ordered Al0.75In0.25As0.25Sb0.75 in #8 by r2SCAN meta-GGA → formation energy -0.32 eV/atom
L12 NbRh3, -3% biaxial strain in the (111) plane, other dimensions held by r2SCAN meta-GGA → theoretical band gap 0.00 eV
HfCr2 in Fd-3m by HISS → lowest optical phonon at the zone centre (negative if imaginary) 175.6 cm⁻¹
ordered Ga0.25In0.75As in #31 by MS0 (remark: doubtful: the gap is so narrow that the bands may be crossed or inverted) → theoretical smallest direct gap 0.096 eV; vs experiment: Ga0.25In0.75As (alloy, F-43m): band gap 0.57 eV (12 K, band-to-band photoluminescence peak)
TiMnTe4 in P-3m1 by rVV10 → density of states within about 0.2 eV of the Fermi level 0.628 states/eV per atom, spin polarisation near the Fermi level -13.62 %, largest spin moment on one atom 3.008 μB
Ag3NPd in #221 by r2SCAN meta-GGA → volume 15.3 Å³/atom
delafossite silver aluminum oxide in #166 by RPA@r²SCAN → formation energy -2.22 eV/atom
In4PAsSb2 in P-42m by DFT-LDA (remark: doubtful: it includes the strain energy of another functional's geometry) → formation energy -0.10 eV/atom
ordered In0.8Ga0.2P0.8As0.2 in #119 by GFN1-xTB (tight binding) → shear modulus (Hill average) 24.61 GPa, Young's modulus (Hill average) 65.73 GPa, elastic constant C11 104.7 GPa, elastic constant C12 38.86 GPa, elastic constant C13 55.36 GPa, elastic constant C33 91.34 GPa
AlCaGaS4 in #125 by r2SCAN meta-GGA (remark: without LO-TO splitting) → highest zone-center phonon frequency 498 cm-1
SbYZr in #129 by optB88-vdW → lowest optical phonon at the zone centre (negative if imaginary) 81.85 cm⁻¹
chalcopyrite Ga0.5Al0.5As by DFT (PBEsol) → energy relative to the P-4m2 structure -0.57 meV/atom